Computed values

Au3Cu (Pm-3m), +1% biaxial strain in the (001) plane by PBE (remark: doubtful) -> average DOS within approximately ±0.2 eV of the Fermi level 0.261 states/eV per atom
ScSbSeTe2 (Cm, #8) by rev-vdW-DF2 -> cell volume per atom 29.8 Å³/atom
Pb6S3Se2Te (P2/m, #10) by PBEsol -> length of lattice vector a 7.426 Å, lattice constant b 4.289 Å, c lattice constant 10.51 Å, calculated density 8.064 g/cm3, mean nearest-neighbour distance 3.010 Å, β angle of the conventional unit cell 90.04 degrees
ordered Sn0.75Si0.25Se2 (P-3m1, #164), -0.75% biaxial strain in the (0001) plane by PBE+D3(BJ) -> cell volume per atom 24.1 Å³/atom
platinum disulfide (P-3m1, #164), +0.8% biaxial strain in the (0001) plane by PBE+D3(BJ) -> theoretical E_g 0.00 eV [expt.: unstrained PtS2 (P-3m1): band gap 0.95 eV]
Pb4C3Ge (Amm2) by PBEsol -> E_f 1.29 eV per atom
ordered In0.5Ga0.5Se, 2D sheet by PBEsol+D3 (remark: doubtful) -> EA 4.15 eV
NaCl-type tin selenide by r2SCAN -> cell volume per atom 27.1 Å³/atom [expt.: volume 27.27 Å³/atom (diffraction)]
Zr2ScKO6 (P4/mmm, #123) by LDA (remark: doubtful) -> electron effective mass 0.75 m_0
ZnCd2MgS4 (Cm, #8) by HSE06@PBE -> theoretical minimum direct band gap 2.629 eV
Sn3S4Se2 (Cm, #8), -2.25% biaxial strain in the (001) plane by PBE+D3(BJ) -> hole eff. mass (directional harmonic avg.) 0.653 m_0, E_strain 10.83 meV per atom, average of the two in-plane principal stresses (tension taken as positive) -3.354 GPa
diamond cubic silicon by SCC-DFTB (tight binding) -> Voigt–Reuss–Hill shear modulus 61.96 GPa, Young's modulus (Voigt–Reuss–Hill average) 153.5 GPa, E − E(C2/m) -97.72 meV per atom, ν (Hill average) 0.238, Vickers hardness (empirical model) 9.356 GPa [expt.: shear modulus 68.1 GPa (treated as isotropic solid), Young's modulus 161 GPa (polycrystal, polysilicon), Poisson's ratio 0.27 (single crystal, in (100) plane), Knoop hardness 1150 kgf/mm² (cubic, 298 K)]
AgTmGe (P-62m, #189), -4.5% biaxial strain in the (0001) plane by MACE-MPA-0 (machine-learned potential) -> cell volume per atom 19.3 Å³/atom
ordered Si0.0625Ge0.9375 (P3m1, #156), -1% biaxial strain in the (0001) plane by WC (remark: doubtful: the gap is so narrow that the bands may be crossed or inverted) -> theoretical E_g 0.06 eV
YNi2B (P6222) by PBE -> cell volume per atom 13.5 Å³/atom
ceria (CeO2), +1.5% biaxial strain in the (111) plane by PBEsol -> cell volume per atom 13.3 Å³/atom [expt.: unstrained CeO2 (Fm-3m): volume 13.19 Å³/atom (295 K, diffraction)]
TeTiO4 (Cmmm, #65) by PBEsol -> length of lattice vector a 6.797 Å, lattice constant b 6.810 Å, c lattice constant 3.151 Å, calculated density 5.453 g/cm3, mean nearest-neighbour distance 2.001 Å
Hf3S5Te, 2D sheet, +6% biaxial strain in its plane by PET-OMat-S+D3(BJ) (machine-learned potential) -> E_strain 68.58 meV per atom, mean in-plane 2D stress (positive = tensile) 4.180 N/m
HfZrSiO6 (P2, #3), +3% uniaxial strain along [010] by LDA -> electron effective mass 0.61 m_0
TlSe-type thallium indium ditelluride, on the lattice of TlInSe2 by LDA -> average DOS within approximately ±0.2 eV of the Fermi level 0.087 states/eV per atom
Pt2Mn3Re3 (P-6m2, #187) by PET-OMat-S (machine-learned potential) -> bulk modulus 265 GPa
Mn2CuAl (Pmmm) by MACE-MPA-0 (machine-learned potential) (remark: without LO-TO splitting) -> ω_max(Γ) 288 cm^-1
α-lead fluoride by GLLB-SC -> hole eff. mass (directional harmonic avg.) 2.229 m_0
Co4Fe4CN (P4/mmm, #123) by MACE-MPA-0 (machine-learned potential) -> E_f 0.07 eV per atom
Cd2BaCSe (P3m1, #156) by PBE (remark: doubtful) -> C44 30.48 GPa, ν (Hill average) 0.274, polycrystalline longitudinal sound velocity 3.694 km s⁻¹, isotropic aggregate V_S 2.060 km s⁻¹, Debye temperature from elastic constants 235.5 K
Ni2CoFe (Cm, #8), +3% biaxial strain in the (001) plane, other dimensions held by LDA -> total magnetic moment per atom 1.33 Bohr magnetons per atom
TiSiC2 (P63mc) by PBE -> hole eff. mass (directional harmonic avg.) 0.597 m_0
ZnRhY2 (P4/mmm, #123) by WC -> cell volume per atom 20.5 Å³/atom
calcium titanate (R3m, #160) by WC -> electron effective mass 1.09 m_0
Zn2CdMgO4 (Amm2, #38), +1.6% uniaxial strain along [010] by vdW-DF-cx -> theoretical minimum direct band gap 0.763 eV
ordered GaSe0.25S0.75 (P3m1, #156) by GW (G0W0 from PBE) -> theoretical E_g 2.22 eV
Na2PtO2 (Immm), +1% uniaxial strain along [001] by PBE -> lowest Γ-point phonon frequency excluding acoustic modes (imaginary reported as negative) 115.9 cm^-1, mean high-frequency relative permittivity 4.431, directionally averaged long-wavelength refractive index 2.105